Compound  Symmetry  System  Functional  Remark  Result  lab value
okayamalite (Ca₂B₂SiO₇)  -  -  SevenNet-0 (machine-learned potential)  -  volume 10.4 A^3/atom  volume 10.19 Å³/atom (diffraction)
NbSTe  Cm, no. 8  at 1.5 GPa  DFT (r2SCAN)  doubtful: the average over energy may be far from the value at the Fermi level itself, and can even change the other way  electronic DOS in a window of about ±0.4 eV centered on the Fermi energy 0.619 states/eV per atom  -